With LAK, we obtain for PdNiSi4 (R-3m) a density of states within about 0.2 eV of the Fermi level of 0.309 states/eV per atom. Calculations on intermetallic NaPb (P4/mmm) with DFT (r2SCAN) yield a density of states within about 0.2 eV of the Fermi level of 0.429 states/eV per atom and a mean Fermi velocity of 11.16 10⁵ m/s. With DFT (PBEsol), we obtain for C1 N2 Nb2 W1 (P-6m2) a density of states within about 0.2 eV of the Fermi level of 0.269 states/eV per atom, a shear modulus (Hill average) of 206.8 GPa, a Young's modulus (Hill average) of 515.4 GPa, an elastic constant C11 of 589.8 GPa, an elastic constant C12 of 245.4 GPa and an elastic constant C13 of 161.4 GPa. With DFT (PBEsol), we obtain for fcc Pd (at 20 GPa) a density of states within about 0.2 eV of the Fermi level of 1.944 states/eV per atom, a mean Fermi velocity of 3.281 10⁵ m/s, a Drude plasma energy (mean over directions) of 8.130 eV and a resistivity times mean free path, ρλ (mean over directions) of 3.771 10⁻¹⁶ Ω m². Measurements on Pd (Fm-3m) at ambient pressure find a plasma energy of 5.46 eV (Drude fit by eye to infrared optical constants). With DFT (PBE), we obtain for CsCl-type TiRu (+1% biaxial strain in the (001) plane, other dimensions held) a density of states within about 0.2 eV of the Fermi level of 0.269 states/eV per atom, a mean Fermi velocity of 6.252 10⁵ m/s, an energy relative to the unstrained cell of 4.665 meV/atom and a mean in-plane stress, positive in tension of 5.022 GPa. With MS2, we obtain for Heusler ScPd2Ga a density of states within about 0.2 eV of the Fermi level of 0.469 states/eV per atom and a mean Fermi velocity of 6.496 10⁵ m/s. With DFT (PBEsol), we obtain for In (I4/mmm) (-1.2% uniaxial strain along [100]) a density of states within about 0.2 eV of the Fermi level of 0.443 states/eV per atom, a mean Fermi velocity of 15.07 10⁵ m/s, a Drude plasma energy (mean over directions) of 10.78 eV and a resistivity times mean free path, ρλ (mean over directions) of 6.973 10⁻¹⁶ Ω m². When unstrained In (I4/mmm) is measured, the plasma energy is 10.9 eV (unrestricted Drude plus two-Lorentz fit). Calculations on Li (Im-3m) with PW91 yield a density of states within about 0.2 eV of the Fermi level of 0.479 states/eV per atom, a mean Fermi velocity of 8.400 10⁵ m/s, a Drude plasma energy (mean over directions) of 6.719 eV and a resistivity times mean free path, ρλ (mean over directions) of 9.443 10⁻¹⁶ Ω m². When Li (Im-3m) is measured, the plasma energy is 6.4 eV (Drude fit to optical data). Calculations on beta-LiAl (Fd-3m) with DFT (PBEsol) yield a density of states within about 0.2 eV of the Fermi level of 0.180 states/eV per atom, a mean Fermi velocity of 5.512 10⁵ m/s, a Drude plasma energy (mean over directions) of 3.063 eV and a resistivity times mean free path, ρλ (mean over directions) of 30.48 10⁻¹⁶ Ω m². Calculations on NiAgIn2 (Fm-3m) with DFT (PBEsol) yield a density of states within about 0.2 eV of the Fermi level of 0.274 states/eV per atom, a mean Fermi velocity of 10.07 10⁵ m/s, a Drude plasma energy (mean over directions) of 6.723 eV and a resistivity times mean free path, ρλ (mean over directions) of 11.82 10⁻¹⁶ Ω m². With DFT (r2SCAN), we obtain for C1 Hf2 P1 (P-3m1) a density of states within about 0.2 eV of the Fermi level of 0.472 states/eV per atom, a mean Fermi velocity of 3.619 10⁵ m/s, a shear modulus (Hill average) of 86.33 GPa, a Young's modulus (Hill average) of 223.7 GPa, an elastic constant C11 of 331.4 GPa and an elastic constant C12 of 111.5 GPa. Calculations on LaCu2Si2 (lanthanum copper silicide) (I4/mmm) with DFT (PBE) yield a density of states within about 0.2 eV of the Fermi level of 0.264 states/eV per atom.